Computed values

LiAgCrO₄ (I4̄, No. 82), without spin polarization
functional: r2SCAN
calculated density: 3.94 g cm⁻³
energy of cohesion: 4.38 eV atom⁻¹

Mg₂ZnTeO₆ (P1, No. 1)
functional: PBE0
magnetization M: 0.00 μB/atom

chalcopyrite magnesium silicon arsenide (I4̄2d, No. 122)
functional: an optimally tuned hybrid with spin-orbit coupling
computed band gap E_g: 1.97 eV
measured: band gap 1.83 eV

La₅B₂O₂N₄ (C2/m, No. 12)
functional: r²SCAN+rVV10
ħω_p (max): 3.54 eV
ratio of the largest to the intermediate principal plasma frequency: 1.4

LiCeNS (P4/nmm, No. 129)
functional: HSE06
computed E_g (direct): 2.44 eV

La₃Ga (Pm3̄m, No. 221)
functional: r2SCAN
Fermi-surface variation of the superconducting energy gap Δ calculated with r2SCAN: 15 %
r2SCAN superconducting coherence length in the clean limit: 4 nm
defect-free London length λ_L with the r2SCAN functional: 101 nm
r2SCAN product λ⟨ω²⟩ of EPC constant and mean square phonon frequency: 153 meV²
α²F-weighted log-average phonon energy from r2SCAN: 5.1 meV

Li₈Ca₃ZnF₁₆ (P4/nmm, No. 129)
functional: r2SCAN
computed E_g (direct): 6.25 eV

Li₃UO₄ (I4/mmm, No. 139)
functional: r²SCAN+U
calculated density: 6.41 g cm⁻³
energy above the convex hull of competing phases: -37 meV/atom

Ca3Hg2 (P4/mbm)
functional: r²SCAN, from the Fermi surface
mean free-carrier plasma frequency ω_pl: 4.02 eV

orthorhombic perovskite calcium zirconium sulfide
functional: r²SCAN+rVV10
volume: 22.0 A^3/atom

Al₄NbCN₄ (P3m1, No. 156)
functional: PBEsol
PBEsol orientation-averaged coefficient of linear thermal expansion α at 300 K in the full quasiharmonic approximation: 3.9 10⁻⁶/K
proportion of the expansion from γ > 0 modes offset by γ < 0 modes at 300 K in PBEsol: 1 %

Sc3PbC (Pm-3m)
functional: linear response in PBEsol
electron-phonon coupling constant λ: 0.17